At the r2SCAN level, CrC6O6 [Pnma] shows a unit-cell parameter a of 11.619 Å, a b of 11.035 Å and a unit-cell edge length c of 6.284 Å. Experimentally, it has a = 11.769, b = 11.092, c = 6.332 Å (diffraction, on the paper's own axes).
At the r2SCANh level, L21 Pd2ZrAl shows a mean atomic volume of 16.5 Å³/atom.